With GGA-PBEsol, we obtain for KAlSe2O8 (C2/m) a low-frequency dielectric constant of 7.
With GAM, we obtain for O4SnV (I41md, #109) an electronic DOS in a window of about ±0.4 eV centered on the Fermi energy of 0.370 states/eV per atom, a degree of spin polarisation around E_F of 99.99 % and a maximum local spin moment of 1.173 μB.
With HSE06, we obtain for NbRh2 (P63/mmc) a volume per atom of 15 A^3/atom.
In the lab, Ga0.875In0.125Sb (alloy, F-43m) shows a thermal conductivity of 0.08 W/(cm K) (polycrystal, 300 K). Calculations on Ga7InSb8 (R3m, #160) with PET-OMat-S+D3(BJ) (machine-learned potential) yield a wavenumber of the lowest-lying optical phonon at the Brillouin zone centre (negative if imaginary) of 21.74 cm^-1, a direction-averaged lattice contribution to the thermal conductivity at 300 K of 6.783 W m⁻¹ K⁻¹, a basal-plane (⊥ c) lattice thermal conductivity at T = 300 K of 7.610 W m⁻¹ K⁻¹, a c-axis lattice thermal conductivity at 300 K of 5.128 W m⁻¹ K⁻¹ and a directionally averaged lattice thermal conductivity at 300 K without isotope scattering of 6.861 W m⁻¹ K⁻¹.
With PET-OMAD-S (machine-learned potential), we obtain for Au2CdSiTe4 (I-42m, #121) a bulk modulus B_0 of 55 GPa.
With HSE06, we obtain for AlAs3Ga2 (P3m1, #156) (+2.4% biaxial strain in the (0001) plane) a theoretical bandgap energy of 1.1 eV.
Calculations on SC16 GaAs (Pa-3) with PET-MAD-S 1.6+D3(BJ) (machine-learned potential) yield a wavenumber of the lowest-lying optical phonon at the Brillouin zone centre (negative if imaginary) of 72.44 cm^-1.
Calculations on AgAu5 (Cmmm, #65) (-1% uniaxial strain along [010]) with EAM (force field) yield a wavenumber of the lowest-lying optical phonon at the Brillouin zone centre (negative if imaginary) of 72.86 cm^-1.
Calculations on Pd2ScZn3 (P6/mmm, #191) with GGA-PBEsol yield a phonon-limited basal-plane resistivity at 300 K of 20.32 μΩ-cm, a phonon contribution to the c-axis resistivity at 300 K of 9.376 μΩ-cm, an electron-phonon coupling constant λ of 0.463 and an electron MFP at 300 K of 7.124 nm.
With BEEF-vdW, we obtain for BiSb5As3Se3 (Cm) (remark: doubtful: the cells may differ in a second way, such as a distortion that only some of them made, so their differences needn't come from the stated change) an electronic DOS in a window of about ±0.4 eV centered on the Fermi energy of 0.492 states/eV per atom.
Calculations on Fe7Al2 (P-3m1) with MACE-MPA-0 (machine-learned potential) yield a wavenumber of the lowest-lying optical phonon at the Brillouin zone centre (negative if imaginary) of 125.3 cm^-1.
Calculations on FTi (R-3m, #166) with r2SCAN+D3(BJ)-ATM yield a theoretical bandgap energy of 0.0 eV.
Calculations on TaPt2Ag (I4/mmm) with LDA (VWN) yield an electronic DOS in a window of about ±0.2 eV centered on the Fermi energy of 0.538 states/eV per atom and a mean Fermi velocity ⟨v_F⟩ of 2.875 10⁵ m/s.
Calculations on AlGaNP (P1) (+2.25% uniaxial strain along [100], other dimensions held) with GGA-PBEsol (remark: without LO-TO splitting) yield a highest optical phonon frequency at Γ of 648 cm^-1.
Calculations on Ag2GeTe4Zn (I-4, #82) with BEEF-vdW (remark: without LO-TO splitting) yield a highest optical phonon frequency at Γ of 199 cm^-1.
In the lab, LaPtSn (Pnma) shows a volume of 23.63 Å³/atom (diffraction). Calculations on LaPtSn (P-6m2, #187) with LDA yield a volume per atom of 24 A^3/atom.
With r2SCAN+rVV10, we obtain for AsBa4BiO (I4mm, #107) an E_form of -1.8 eV/atom.
Calculations on Al2BiInP2 (Cm, #8) with MS-B86bl yield a volume per atom of 26 A^3/atom.
Calculations on tetragonal Ag2CdI4 (I-42m, #121) (-2.4% biaxial strain in the (100) plane) with GGA-PBEsol (remark: without LO-TO splitting) yield a highest optical phonon frequency at Γ of 149 cm^-1.
Calculations on Mg4PbSe2Te3 (C2/m, #12) with GGA-PBEsol yield a volume per atom of 25 A^3/atom.
With LDA, we obtain for I5Li3Tl2 (C2/m, #12) (remark: doubtful: this method may have relaxed the cell to another structure than the given one) an electron effective mass of 0.54 m_0.
Calculations on Cu2Ga3 (P-3m1, #164) (+2.25% uniaxial strain along [0001], other dimensions held) with r2SCAN+D3(BJ) yield an electronic DOS in a window of about ±0.2 eV centered on the Fermi energy of 0.348 states/eV per atom.
Measurements on ScPO4 (I41/amd) find an optical gap of 7.0 eV (single crystal, excitonic). With r2SCAN0, we obtain for ScPO4 (P2/c) a theoretical bandgap energy of 6.5 eV.
With PET-OMat-S (machine-learned potential), we obtain for AsHNaRb (P3m1, #156) an E_form of -0.3 eV/atom.